First-principles data

[BEEF-vdW] NiPt (space group P2/m): density of states within about 0.4 eV of the Fermi level = 1.414 states/eV per atom, spin polarisation near the Fermi level = -46.86 %, largest spin moment on one atom = 0.765 μB [lab value: Ni0.5Pt0.5 (alloy, Fm-3m): ordered moment = 0.28 μB (for Ni, magnetic diffuse neutron scattering)]
[r2SCAN] FeCo4Ni3B4 (space group Amm2), Mn-on-Co substitution (MnCo) (next to 4 B, 2 Co and 9 Ni), 1 of 12 replaced: density of states within about 0.4 eV of the Fermi level = 0.584 states/eV per atom, spin polarisation near the Fermi level = -50.54 %, net spin moment of the cell = 27.68 μB, largest spin moment on one atom = 3.196 μB
[r2SCAN] WV3SeTe7 (space group R3m), neutral Se antisite on the Te site (Se_Te) (site 7 of 7), 36 atoms per supercell: density of states within about 0.4 eV of the Fermi level = 0.272 states/eV per atom, spin polarisation near the Fermi level = 36.59 %, net spin moment of the cell = 9.035 μB, largest spin moment on one atom = 1.257 μB
[LDA] dicobalt boride (Co2B) (space group I4/mcm): density of states within about 0.4 eV of the Fermi level = 1.114 states/eV per atom, spin polarisation near the Fermi level = -45.29 %, largest spin moment on one atom = 0.882 μB [lab value: ordered moment = 0.76 μB (tetragonal I4/mcm, for Co, magnetization)]
[HSE06] Hf3GeCN (space group P-3m1), Al-on-Ge substitution (AlGe), 1 of 6 replaced: density of states within about 0.4 eV of the Fermi level = 0.239 states/eV per atom
[HSE06] CaMg2Rh (space group Pnma), Al-on-Mg substitution (AlMg), 1 of 16 replaced: density of states within about 0.4 eV of the Fermi level = 0.405 states/eV per atom
[r2SCAN-L] La3CdO4 (space group Pm-3m), P-on-O substitution (PO) (next to 6 La), x_P = 6.25%: density of states within about 0.4 eV of the Fermi level = 0.380 states/eV per atom
[HISS] MgNbPd6 (space group P4/mmm), Mo substituting for Nb, 1 in 4 (remark: doubtful): density of states within about 0.4 eV of the Fermi level = 0.184 states/eV per atom
[vdW-DF2] BaCaZn (space group P4/nmm): density of states within about 0.4 eV of the Fermi level = 1.047 states/eV per atom
[r2SCAN] TiNiCu4Al2 (space group Pmmm), neutral Ni antisite on the Ti site (NiTi), 32 atoms per supercell: density of states within about 0.4 eV of the Fermi level = 0.509 states/eV per atom
[HSE12s] Ti6VRh5 (space group C2/m), Au substituting for Rh (next to 4 Rh, 8 Ti and 2 V), 1 in 15: density of states within about 0.4 eV of the Fermi level = 0.587 states/eV per atom
[r2SCAN] L12 Pt3Sn (space group Pm-3m), Y substituting for Sn, 1 in 8: density of states within about 0.4 eV of the Fermi level = 0.364 states/eV per atom
[PBEsol] silver indium selenide (AgInSe2) (space group R-3m), Zn-on-In substitution (ZnIn), x_Zn = 25%: density of states within about 0.4 eV of the Fermi level = 0.373 states/eV per atom
[mBEEF] dihafnium silicide (Hf2Si) (space group I4/mcm), Ni-on-Hf substitution (NiHf), x_Ni = 25%: density of states within about 0.4 eV of the Fermi level = 0.670 states/eV per atom
[PBEsol] Hf3Ga3Al4Tl2 (space group F222): density of states within about 0.4 eV of the Fermi level = 0.294 states/eV per atom, energy of mixing from HfGaAl2 and HfGaTl2 in the I4/mmm structure = 9.851 meV/atom
[r2SCAN] Pd2CuIn (space group I4/mmm), neutral Cu antisite on the In site (CuIn), 32 atoms per supercell: density of states within about 0.4 eV of the Fermi level = 0.263 states/eV per atom